DFT results

When Na₃N (sodium nitride) [P6/mmm] (sheared by +3.38% between the [0001] and [11̄00] axes) is calculated with PBEsol (remark: doubtful), the D(E) averaged from about 0.2 eV below to about 0.2 eV above EF is 0.101 states/eV per atom.

We ran LDA on Na2H2OSe [Pm] (at 12 GPa) and found that its calculated energy band gap is 2.2 eV.

When ordered Ga₀.₅Al₀.₅Bi [P3m1] is calculated with PBEsol, the volume is 32 Å³/atom.

We ran WC on Cu2Al2SbPCl2 [C2] and found that its calculated direct band gap is 1.497 eV.

When a sheet of HfSiTe (hafnium silicon telluride) (+0.5% equibiaxial in-plane strain) is calculated with r²SCAN, the E_strain is 0.642 meV atom⁻¹ and the mean in-plane 2D stress (positive = tensile) is 1.090 N/m.

We ran PBE+D3(BJ) on SrPbSn₂O₆ [Pmm2] and found that its ΔHf is -1.8 eV per atom.

We ran PBE on YNi₂P₂ [I4/mmm] and found that its D(E) averaged from about 0.2 eV below to about 0.2 eV above EF is 0.298 states/eV per atom.

When CaF2-type cobalt disilicide (uniaxial strain ∥ [111]: +1%) is calculated with PBE, the volume is 13 Å³/atom. Measurements on unstrained CoSi2 (Fm-3m) find a volume of 12.87 Å³/atom (diffraction).

When NbReS₂Te₂ [Pmn2₁] (+2.4% equibiaxial strain in (001)) is calculated with r2SCAN+D3(BJ), the lattice parameter a is 3.438 angstrom, the lattice parameter b is 6.210 angstrom, the unit-cell edge length c is 12.78 angstrom, the density is 7.282 g/cm³, the average nearest-neighbour interatomic distance is 2.534 angstrom and the distance from niobium to the closest atom in its first coordination shell is 2.419 angstrom.

We ran PBEsol on a sheet of IrO₂ (iridium oxide) (+1% equibiaxial in-plane strain) and found that its min. optical phonon freq. at Γ (imag. as negative) is 394.3 1/cm.

When a sheet of WTe₂ (tungsten ditelluride) (-1.6% in-plane uniaxial strain perpendicular to the shortest lattice vector) is calculated with PW91, the VBM depth below vacuum is 4.7 eV.

We ran PBE on TiNb2TaC4 [P2/m] (+2.4% biaxial strain in the (100) plane, other dimensions held) and found that its calculated energy band gap is 0.0 eV.

We ran r²SCAN on LaMgGe [I4₁md] (lattice parameters set to LaAlGe values) and found that its average nearest-neighbour interatomic distance is 2.740 angstrom and its mean bond length between the Mg site and its 3 nearest neighbours is 2.492 angstrom.

When Ga4PBi2Sb [I-42m] is calculated with HSE06, the calculated energy band gap is 0.0 eV.

We ran PET-OMat-S (machine-learned potential) on Ga₃SbN₄ [P4̄3m] (remark: doubtful: the cell is unstable against strain in DFT) and found that its c11 is 170.2 GPa, its c12 is 104.5 GPa and its c44 is -146.1 GPa.

We ran PBEsol on CdNiO2 [R-3m] and found that its total magnetic moment per atom is 0.0 Bohr magnetons per atom.